We ran r²SCAN on ordered Ga0.25Al0.75N in P-4m2 and found that its lattice parameter a is 3.115 angstrom and its length of lattice vector c is 8.789 angstrom.

We ran GGA-PBEsol on a sheet of InAsS3 and found that its EA is 4.68 eV.

When a neutral Te vacancy (site 5 of 5) in Cd2Zn3Te5 in Cm (30-atom cell, from the pure elements) is calculated with r²SCAN, the defect formation energy is 2.67 eV.

We ran HISS on a (001)-oriented Mn1 Ni5 Pt6 surface in P2/m (t_film = 19.4 Å) (remark: doubtful: the cells may be in different spin or electronic states, so their differences needn't come from the stated change) and found that its DOS within ~0.2 eV of EF is 0.259 states/eV per atom and its spin polarization near the Fermi level is -7.40 %.

When the neutral V_Cu defect (9-fold site) in Au2 Cu2 Sn1 in I4mm (supercell size: 25 atoms) is calculated with HSE06, the DOS within ~0.4 eV of EF is 0.247 states/eV per atom.

When the (11-20) surface of SrUO4 in R-3m (5.8 Å film) is calculated with HISS, the EA is 1.89 eV.

When a (100)-oriented Ge1 Sc5 Te4 surface in I4/m (t_film = 4.6 Å) is calculated with PET-OMat-S (machine-learned potential), the surface formation energy is 0.65 J/m².

We ran CHGNet 0.3.0 (machine-learned potential) on CaMgV4O10 in Amm2 and found that its highest zone-center phonon frequency of the computed cell is 910.1 cm-1.

When the neutral V_N defect in a sheet of CuC3NH4I (supercell size: 40 atoms) is calculated with LDA (remark: doubtful: the moment doesn't fit the electron count, so bands are partly filled on this k-mesh), the total spin magnetic moment of the cell is 0.778 Bohr magnetons and the largest on-site spin moment is 0.080 Bohr magnetons.

We ran r²SCAN on ordered RhAsTe0.75Se0.25 in R3 and found that its hole conductivity effective mass (directional harmonic mean) is 0.299 m_0, its Voigt–Reuss–Hill shear modulus is 84.59 GPa, its Hill Young's modulus EH is 208.9 GPa, its mixing energy relative to RhAsTe and RhAsSe in the P213 structure is 17.49 meV atom⁻¹, its νH is 0.234 and its polycrystalline longitudinal sound velocity is 5.398 km/s.

We ran r²SCAN on the neutral Sb_Au defect (8-fold site) in Au3 Ca4 Sb1 in I4/mmm (supercell size: 32 atoms) and found that its DOS within ~0.4 eV of EF is 0.352 states/eV per atom.

We ran vdW-DF3-opt2 on the neutral C_i defect in B4 Zr3 in Immm (supercell size: 35 atoms) and found that its DOS within ~0.4 eV of EF is 0.346 states/eV per atom.

When Cs1 I1 O6 Ti1 in P312 is calculated with vdW-DF2, the calculated direct band gap is 2.062 eV.

We ran GGA-PBEsol on Cd substituting for Zn in BaPtZn in P63/mmc (1 in 12) and found that its DOS within ~0.4 eV of EF is 0.439 states/eV per atom.

We ran LDA on the neutral V_Ca defect in Ag1 Ca1 La1 Mg1 in P4mm (supercell size: 32 atoms) and found that its DOS within ~0.4 eV of EF is 0.843 states/eV per atom.

When a sheet of YGaI4 in C2/m (1 layer) is calculated with rVV10, the EA is 4.13 eV.

When a (100)-oriented Cu3 Sb1 Te4 surface in I-42m (t_film = 15.1 Å) is calculated with PET-OMat-S (machine-learned potential), the surface formation energy is 0.42 J/m².

When a (010)-oriented ordered Sc2S2.5Se0.5 surface in C2/m (t_film = 3.7 Å) is calculated with r²SCAN, the ionization potential is 6.32 eV.

We ran GGA-PBEsol on the Mo_W defect in Hf1 O12 W4 in I4/mmm (1/16 substitution) and found that its DOS within ~0.4 eV of EF is 0.284 states/eV per atom.

We ran GGA-PBEsol on Mo5 Ti1 V6 in Cmmm and found that its cell volume per atom is 14.1 Å³ per atom.

When a (110)-oriented Cr1 H6 K3 surface in Fm-3m (t_film = 8.9 Å) is calculated with HSE06, the total magnetic moment per atom is 0.30 μB/atom.

We ran r²SCAN on Al7 As5 N2 in Cm and found that its lattice parameter a is 6.409 angstrom, its length of lattice vector b is 26.53 angstrom and its length of lattice vector c is 3.739 angstrom.

When Al1 B1 Mn1 in C2/m is calculated with HSEsol, the calculated direct band gap is 1.282 eV.

When a (010)-oriented Al1 Ba1 Cu2 surface in Pmmn (t_film = 3.5 Å) is calculated with r²SCAN, the E_vac − EF is 3.61 eV.

We ran r2SCAN+rVV10 on the neutral Pt_Hf defect (site 1 of 2) in Fe1 Hf3 Pt12 in P4/mmm (supercell size: 32 atoms) and found that its DOS within ~0.4 eV of EF is 0.617 states/eV per atom, its spin polarization near the Fermi level is -13.93 % and its largest on-site spin moment is 3.706 Bohr magnetons.

We ran GGA-PBEsol on a (110)-oriented Ga1 Mn2 W1 surface in Fm-3m (t_film = 4.1 Å) and found that its DOS within ~0.2 eV of EF is 0.941 states/eV per atom, its spin polarization near the Fermi level is -9.14 % and its largest on-site spin moment is 1.839 Bohr magnetons.

When the (111) surface of Mg6Ga2N in Fm-3m (9.9 Å film) is calculated with r2SCAN+D3(BJ)+SOC (remark: doubtful: it includes the strain energy of another functional's geometry), the surface formation energy is 0.96 J/m².

We ran optB86b-vdW on the Bi_Si defect in L12 trinickel silicide (1/8 substitution) and found that its DOS within ~0.4 eV of EF is 0.617 states/eV per atom.

We ran PBEsol+DMFT on Cl substituting for B in ScMnFeB2 in I-4m2 (10% Cl) and found that its maximum long-time d-shell magnetic moment in the paramagnetic phase is 1.519 Bohr magnetons and its maximum short-time (τ = 0) d-shell moment is 2.374 Bohr magnetons.

We ran GGA-PBEsol on a (11-20)-oriented Au1 Ba4 Rh2 Zn1 surface in P-6m2 (t_film = 6.8 Å) (remark: doubtful) and found that its DOS within ~0.2 eV of EF is 0.669 states/eV per atom.

We ran BEEF-vdW on the neutral Zn_Hf defect in Hf1 Pd5 Zn1 in P4/mmm (pure-element reservoirs, 28-atom supercell) (remark: doubtful: it includes the strain energy of another functional's geometry) and found that its defect formation energy is 2.21 eV.

Experimentally, HfGeO4 (I41/a) has a volume of 10.34 Å³/atom (diffraction). When scheelite-type hafnium germanate is calculated with r²SCAN, the cell volume per atom is 10.3 Å³ per atom.